Calculated properties

With EAM (force field), we obtain for ordered W<sub>0.6</sub>Mo<sub>0.4</sub> [Fmmm, orthorhombic] (+2% biaxial strain in the (001) plane) a volume of 16.2 A^3/atom.

Calculations on NbW3S3Se5 [Cm] (-0.5% uniaxial strain along [001]) with PBE+D3(BJ) yield a unit-cell edge length a of 25.59 angstrom, a unit-cell parameter b of 3.271 angstrom, a c-axis lattice parameter of 5.628 angstrom, a density ρ of 8.193 g cm⁻³, an average nearest-neighbor distance of 2.468 angstrom and a minimum first-shell distance around S of 2.408 angstrom.

With AM05, we obtain for HfZrPb<sub>2</sub>O<sub>6</sub> [P4/mmm, tetragonal] (on the lattice of Pb2ZrTiO6) a calculated band gap of 2.33 eV.

Calculations on Al<sub>2</sub>NiRu [P4/mmm, tetragonal] with DFT-r2SCAN yield a density of electronic states g(E) within roughly 0.2 eV on either side of the Fermi level of 0.330 states/eV per atom and an average v<sub>F</sub> of 5.559 10⁵ m/s.

Calculations on SnC3 [Pmm2] with PBE+D3(BJ) yield a calculated band gap of 0.00 eV.

With RPBE, we obtain for an ultrathin sheet of ordered SnS<sub>0.5</sub>Se<sub>1.5</sub> (remark: doubtful) an electron effective mass of 0.36 m_0.

Calculations on NiCo<sub>2</sub>Si<sub>6</sub> [P-3m1, trigonal] (+2.4% biaxial strain in the (11-20) plane) with DFT-PBEsol yield a calculated band gap of 0.00 eV.

Calculations on ordered GaP<sub>0.5</sub>As<sub>0.5</sub> [Pm, monoclinic] (Pm order with 44% unlike pairs) with GFN1-xTB (tight binding) yield an energy difference ΔE with respect to the Pm arrangement having 56% dissimilar-atom pairs of 2.865 meV atom⁻¹.

Calculations on ordered Cd<sub>0.5</sub>Zn<sub>0.5</sub>Se [P-4m2, tetragonal] with Stillinger-Weber (force field) yield an incompressibility of 59 GPa.

Calculations on an ultrathin sheet of molybdenum disulfide (MoS<sub>2</sub>) (+1% uniaxial strain along a shortest lattice vector) with DFT-HSE06 yield a calculated band gap of 2.10 eV.

With DFT-PBE, we obtain for TaSi<sub>3</sub>C<sub>2</sub>Ge<sub>2</sub> [P3m1, trigonal] (remark: doubtful: it includes the strain energy of another functional's geometry) a formation enthalpy of 0.16 eV per atom.

When TiO2 (P42/mnm) at ambient pressure is measured, the volume is 10.41 Å³/atom (diffraction). With MACE-MPA-0 (machine-learned potential), we obtain for rutile titanium dioxide (at 5 GPa) a volume of 10.4 A^3/atom.

Calculations on GaInLu<sub>2</sub>O<sub>6</sub> [P-3m1, trigonal] with vdW-DF-C09 yield a hole effective mass (harmonic mean over directions) of 0.468 m_0.

With DFT-PBEsol, we obtain for SnTi<sub>2</sub>Pb<sub>3</sub>O<sub>9</sub> [P4mm, tetragonal] (-1.5% biaxial strain in the (001) plane) a unit-cell edge length a of 3.883 angstrom, a c-axis lattice parameter of 13.08 angstrom, a density ρ of 8.252 g cm⁻³, an average nearest-neighbor distance of 2.031 angstrom, a minimum first-shell distance around Sn of 1.968 angstrom and a longest Sn bond length in the first coordination shell of 2.033 angstrom.

With SevenNet-l3i5 (machine-learned potential), we obtain for ordered Ga<sub>0.5</sub>Al<sub>0.5</sub>P [Pmc2<sub>1</sub>, orthorhombic] (+2.4% uniaxial strain along [001], other dimensions held) a total energy per atom referenced to zero strain of 6.063 meV atom⁻¹ and a stress along the uniaxial loading direction (positive for tension) of 3.832 GPa.

With DFT (LDA), we obtain for PdCo<sub>3</sub>Te<sub>4</sub> [P2/m, monoclinic] (-3.6% biaxial strain in the (100) plane) (remark: doubtful) a density of electronic states g(E) within roughly 0.2 eV on either side of the Fermi level of 0.961 states/eV per atom.

With DFT-PBEsol, we obtain for NiPd [R-3m] a density of electronic states g(E) within roughly 0.2 eV on either side of the Fermi level of 1.581 states/eV per atom, an average v<sub>F</sub> of 2.648 10⁵ m/s, a spin polarisation in the vicinity of the Fermi level of -65.95 % and a maximum site-projected spin moment of 0.772 Bohr magnetons.

With MACE-MPA-0 (machine-learned potential), we obtain for Ti<sub>3</sub>Si<sub>3</sub>N<sub>8</sub> [P-6, hexagonal] a lowest zone-center optical phonon frequency (negative if imaginary) of -158.9 cm^-1.

Calculations on CsCl-type TiAu with DFT-PBE yield an incompressibility of 134 GPa.

With DFT-PBEsol, we obtain for Ba2CoWO6 [Fm-3m] (+1.5% biaxial strain in the (001) plane, other dimensions held) an average nearest-neighbor distance of 2.140 angstrom, a minimum first-shell distance around Ba of 2.859 angstrom and a longest Ba bond length in the first coordination shell of 2.879 angstrom.

With DFT-PBEsol, we obtain for TiZr<sub>2</sub>HfSi<sub>4</sub> [Pm, monoclinic] (+0.8% biaxial strain in the (100) plane) a volume of 16.7 A^3/atom.

Calculations on Al<sub>3</sub>AgCo<sub>2</sub> [Cm, monoclinic] with DFT-PBE yield a volume of 13.6 A^3/atom.

With PET-OMat-S (machine-learned potential), we obtain for BiYSbO<sub>4</sub>Br [I4/mmm, tetragonal] (+1.5% biaxial strain in the (001) plane, other dimensions held) (remark: without LO-TO splitting) a maximum zone-center phonon frequency (no LO-TO splitting) of 522 cm^-1.

With DFT-PBEsol, we obtain for BeAgSb [P6<sub>3</sub>mc, hexagonal] a c<sub>33</sub> of 102.6 GPa, a c<sub>44</sub> of 17.45 GPa, a Poisson's ratio from the Hill-averaged bulk and shear moduli of 0.326, a longitudinal wave velocity of the polycrystalline aggregate of 3.604 km s⁻¹, a transverse elastic wave velocity in the polycrystal of 1.832 km s⁻¹ and a Debye temperature from elastic wave velocities of 228.5 K.

In the lab, unstrained MgCO3 (R-3c) shows a volume of 9.30 Å³/atom (diffraction). With MACE-MPA-0 (machine-learned potential), we obtain for magnesite (magnesium carbonate) (+3% biaxial strain in the (11-20) plane) a volume of 10.1 A^3/atom.

With DFT-PBEsol, we obtain for CuAgMg [Imma, orthorhombic] a calculated band gap of 0.00 eV.

With PBE+U, we obtain for V<sub>2</sub>Ca<sub>3</sub>SrO<sub>9</sub> [P-3m1, trigonal] a maximum site-projected spin moment of 0.000 Bohr magnetons.

Calculations on InScB2S6 [R-3] with PET-OMat-S+D3(BJ) (machine-learned potential) yield a c<sub>44</sub> of 30.78 GPa, a Poisson's ratio from the Hill-averaged bulk and shear moduli of 0.312, a longitudinal wave velocity of the polycrystalline aggregate of 6.033 km s⁻¹, a transverse elastic wave velocity in the polycrystal of 3.154 km s⁻¹ and a Debye temperature from elastic wave velocities of 393.7 K.

Calculations on ordered Hf<sub>0.5</sub>Ti<sub>0.5</sub>O<sub>2</sub> [P2<sub>1</sub>, monoclinic] (+1% uniaxial strain along [100]) with SCAN (remark: doubtful) yield an electron effective mass of 2.83 m_0.

With PBE+D3(BJ), we obtain for ordered Ta<sub>0.25</sub>Nb<sub>0.75</sub>O<sub>2</sub> [P2/m, monoclinic] a mean distance d<sub>avg</sub> of the 3 nearest atoms from the O site of 2.076 angstrom.

With DFT-PBEsol, we obtain for ordered Ge<sub>0.5</sub>Si<sub>0.5</sub>O<sub>2</sub> [P2<sub>1</sub>, monoclinic] (+1.5% uniaxial strain along [100]) a calculated minimum direct band gap of 4.430 eV.

With DFT (LDA), we obtain for ZnAl2Se4 [I-4] (remark: doubtful) a hole effective mass (harmonic mean over directions) of 0.398 m_0.